Calculated properties

Within PBE, NaVO2 [R-3m] (+1.5% biaxial strain in the (001) plane) (remark: not the ground state) is found to have a max. atomic spin moment ms of 1.510 μB. In the lab, unstrained NaVO2 (C2/m) shows an ordered moment of 0.98 μB (powder, for V). Within PBE0@PBE, rhombohedral ordered Sn0.5Si0.5C [R3m] (biaxial ε∥ = +1.6%, (0001) plane) is found to have a computed energy band gap of 2.45 eV. Within PET-OMat-S (machine-learned potential), Sr2RuBiO6 [Fm-3m] (remark: not the ground state; without LO-TO splitting) is found to have a top zone-centre optical mode of 703 cm⁻¹. Ag4PbP10 [R3m] (on the lattice of Cu4PbP10) was studied in MS2, where its D(E) averaged from about 0.4 eV below to about 0.4 eV above EF equals 0.039 states/eV per atom. Within PBEsol, trigonal Zn3SeTe2 [P3m1] is found to have a computed energy band gap of 0.57 eV. Within TPSS, WP2 [Cmc21] (remark: doubtful: it includes the strain energy of another functional's geometry) is found to have a relative energy E_rel (reference: C2/m structure) of -13.71 meV/atom. rhombohedral GaZnYO4 [R3m] (biaxial ε∥ = -0.8%, (10-10) plane) was studied in PBE (remark: doubtful), where its orientationally averaged effective hole mass (harmonic average) equals 1.649 m₀. Within revPBE, rhombohedral Ni4VSi10 [R-3m] is found to have an E_form of -0.23 eV per atom.